{"formula": "GeSi5", "sg": "P2/m, #10", "case": "under 2 GPa", "xc": "DFT (PBEsol)", "remark": "without LO-TO splitting", "highest optical phonon frequency at Γ [cm^-1]": 513}
{"formula": "TiSn3S8", "sg": "R-3m, #166", "case": "at the lattice parameters of HfSn3S8", "xc": "MACE-MPA-0 (machine-learned potential)", "remark": "without LO-TO splitting", "highest optical phonon frequency at Γ [cm^-1]": 308}
{"formula": "Ba2AgInO4", "sg": "P4/mmm, #123", "xc": "SevenNet-0 (machine-learned potential)", "remark": "without LO-TO splitting", "highest optical phonon frequency at Γ [cm^-1]": 573}
{"formula": "alpha-quartz SiO2", "case": "+1% isotropic strain within the (0001) plane", "xc": "non-SCC DFTB (tight binding)", "remark": "without LO-TO splitting", "highest optical phonon frequency at Γ [cm^-1]": 1183, "measured": "unstrained SiO2 (P3221): highest zone-centre phonon = 1157 cm⁻¹ (1.5 K, infrared reflectivity fit)"}
{"formula": "Ga2NP", "sg": "P3m1", "xc": "PET-OMat-S (machine-learned potential)", "remark": "without LO-TO splitting", "highest optical phonon frequency at Γ [cm^-1]": 532}
{"formula": "Sn2SSe", "sg": "Pmn21", "case": "at 6 GPa", "xc": "r2SCAN+rVV10", "remark": "without LO-TO splitting", "highest optical phonon frequency at Γ [cm^-1]": 271}
{"formula": "TaTi3Si3Ge", "sg": "Pm, #6", "xc": "PET-OMAD-S (machine-learned potential)", "remark": "without LO-TO splitting", "highest optical phonon frequency at Γ [cm^-1]": 454}
{"formula": "NaCdSb", "sg": "Pnma, #62", "case": "+1.6% isotropic strain within the (001) plane", "xc": "r2SCAN meta-GGA", "remark": "without LO-TO splitting", "highest optical phonon frequency at Γ [cm^-1]": 152}
{"formula": "ordered W0.25Mo0.75N", "sg": "P63mc, #186", "xc": "PET-MAD-S 1.6 (machine-learned potential)", "remark": "without LO-TO splitting", "highest optical phonon frequency at Γ [cm^-1]": 616}
{"formula": "Sb2Te3", "sg": "R-3m, #166", "case": "under 8 GPa", "xc": "PET-OMAD-S+D3(BJ) (machine-learned potential)", "remark": "without LO-TO splitting", "highest optical phonon frequency at Γ [cm^-1]": 190, "measured": "Sb2Te3 (rhombohedral, R-3m) at ambient pressure: highest zone-centre phonon = 165 cm⁻¹ (Raman spectroscopy)"}
{"formula": "Li3Bi", "sg": "P63/mmc, #194", "xc": "MACE-MPA-0 (machine-learned potential)", "remark": "without LO-TO splitting", "highest optical phonon frequency at Γ [cm^-1]": 368}
{"formula": "GaBP2", "sg": "R3m, #160", "xc": "DFT (PBE)", "remark": "without LO-TO splitting", "highest optical phonon frequency at Γ [cm^-1]": 711}
{"formula": "HfSi", "sg": "Fm-3m, #225", "xc": "DFT (PBEsol)", "remark": "without LO-TO splitting", "highest optical phonon frequency at Γ [cm^-1]": 351}
{"formula": "HgZn3S3Se", "sg": "P3m1", "xc": "Stillinger-Weber (force field)", "remark": "without LO-TO splitting", "highest optical phonon frequency at Γ [cm^-1]": 458}
{"formula": "NiSi", "sg": "Pmmn", "case": "-2.25% uniaxial strain along [100]", "xc": "r2SCAN meta-GGA", "remark": "without LO-TO splitting", "highest optical phonon frequency at Γ [cm^-1]": 418, "measured": "NiSi (Pnma): highest zone-centre phonon = 398 cm⁻¹ (film, Raman scattering at room temperature)"}
{"formula": "IrPt", "sg": "P4/mmm", "xc": "r2SCAN meta-GGA", "remark": "without LO-TO splitting", "highest optical phonon frequency at Γ [cm^-1]": 189}
{"formula": "ZrO2", "sg": "Fm-3m", "case": "on the lattice of CeO2", "xc": "SevenNet-0 (machine-learned potential)", "remark": "without LO-TO splitting", "highest optical phonon frequency at Γ [cm^-1]": 435, "measured": "unstrained ZrO2 (monoclinic, P21/c): highest zone-centre phonon = 753 cm⁻¹ (powder, Raman spectroscopy)"}
{"formula": "ThPt2Si2", "sg": "P4/nmm", "case": "-3% biaxial strain in the (001) plane, other dimensions held", "xc": "CHGNet 0.3.0 (machine-learned potential)", "remark": "without LO-TO splitting", "highest optical phonon frequency at Γ [cm^-1]": 336}
{"formula": "W4Ag3", "sg": "Fmm2, #42", "xc": "SevenNet-l3i5 (machine-learned potential)", "remark": "without LO-TO splitting", "highest optical phonon frequency at Γ [cm^-1]": 211}
{"formula": "ordered Sn0.5Ge0.5Se", "case": "freestanding sheet", "xc": "DFT (PBE)", "remark": "without LO-TO splitting", "highest optical phonon frequency at Γ [cm^-1]": 218}
{"formula": "BiSbSe3", "case": "freestanding sheet, +1.2% in-plane biaxial strain", "xc": "DFT (PBEsol)", "remark": "without LO-TO splitting", "highest optical phonon frequency at Γ [cm^-1]": 194}
{"formula": "Ga4Al2PAs5", "sg": "Cm, #8", "xc": "PET-OMat-S (machine-learned potential)", "remark": "without LO-TO splitting", "highest optical phonon frequency at Γ [cm^-1]": 401}
{"formula": "MoAg", "sg": "P-6m2, #187", "xc": "PW91", "remark": "without LO-TO splitting", "highest optical phonon frequency at Γ [cm^-1]": 187}
{"formula": "MnRu3Pt2Pd2", "sg": "Pmmm", "xc": "MACE-MPA-0 (machine-learned potential)", "remark": "not the ground state; without LO-TO splitting", "highest optical phonon frequency at Γ [cm^-1]": 194}